Calculated properties

## AgBi2Se3Cl(010) surface (P21/m), 10.2 Å film
HSE06 results
theoretical smallest direct gap: 1.745 eV

## alpha-gallium oxide(0001) surface (R-3c), 4.5 Å film
PBEsol results
theoretical smallest direct gap: 2.440 eV
measured: bulk Ga2O3 (corundum, R-3c): smallest direct gap = 5.32 eV

## Ba2MgF6(10-10) surface (P-3m1), 5.0 Å film
HSE12+SOC results
theoretical smallest direct gap: 6.822 eV

## Na2AgCl3 (Immm)
HSEsol results
theoretical smallest direct gap: 4.356 eV

## GaAlN2 (Pca21), (100) surface, 8.2 Å film
PBEsol results
theoretical smallest direct gap: 2.218 eV

## PoSbBr (P3m1), 2D sheet, 2 layers
HISS+SOC results
theoretical smallest direct gap: 0.192 eV

## ZrSnS4 (Pmc21)
HISS results
theoretical smallest direct gap: 2.133 eV

## diphosphorus trisulfide (Pmn21), 2D sheet, 2 layers
HSE06+D3 results
theoretical smallest direct gap: 3.561 eV

## barium indate(001) surface (C2/m), 11.9 Å film
r²SCAN results
theoretical smallest direct gap: 1.704 eV
measured: Ba2In2O5 (Ima2): optical gap = 2.94 eV (at an unstated temperature, by diffuse reflectance spectroscopy, on a polycrystal)

## AlB3N2P2 (Cm), 2D sheet, 1 layer
HSE06+D3 results
theoretical smallest direct gap: 3.277 eV

## SrMgGe (Pnma)
HSE06 results
theoretical smallest direct gap: 0.398 eV

## PbCdZn2Se4 (I-4), (100) surface, 12.2 Å film
HISS results
remark: doubtful: the cells may differ in a second way, such as a distortion that only some of them made, so their differences needn't come from the stated change
theoretical smallest direct gap: 1.814 eV

## ThOHCl (R-3m)
HISS results
theoretical smallest direct gap: 6.234 eV
hole mass (harmonic mean over directions): 0.923 m_e

## cesium nonachlorodibismuthate (P321)
r²SCAN results
theoretical smallest direct gap: 3.424 eV
measured: Cs3Bi2Cl9 (Pnma): smallest direct gap = 4.42 eV (295 K, continuum onset)

## Ca3Ga2O6 (I4/mmm), (101) surface, 3.7 Å film
HSE06 results
theoretical smallest direct gap: 3.710 eV

## silver chloride (R3m)
PBEsol results
theoretical smallest direct gap: 1.037 eV
measured: AgCl (Fm-3m): smallest direct gap = 5.15 eV (single crystal, direct transition at zone centre)

## KRhTe2 (R3m), (11-20) surface, 6.1 Å film
PBEsol results
theoretical smallest direct gap: 0.205 eV

## SrMgZn2F8 (Cmmm), (100) surface, 10.1 Å film
HSE06 results
theoretical smallest direct gap: 5.918 eV

## SrAuBi (P63mc)
HSEsol+SOC results
remark: doubtful: the k-points may have missed a band edge, or a crossing of bands
theoretical smallest direct gap: 0.418 eV

## SnGe4C(100) surface (I-4m2), 7.6 Å film, hydrogen-capped
HSE06 results
remark: doubtful
theoretical smallest direct gap: 0.204 eV

## Ge3SSeTe (Cm), (010) surface, 5.9 Å film
r2SCAN+rVV10 results
theoretical smallest direct gap: 0.774 eV

## Pb3SeTe2(010) surface (Pmmn), 6.4 Å film
rSCAN results
theoretical smallest direct gap: 1.497 eV

## Ag2HgGeS3Se(010) surface (Cm), 7.9 Å film
HISS+SOC results
theoretical smallest direct gap: 2.909 eV

## Al5P3AsSb(11-20) surface (R3m), 8.0 Å film
LDA results
theoretical smallest direct gap: 1.163 eV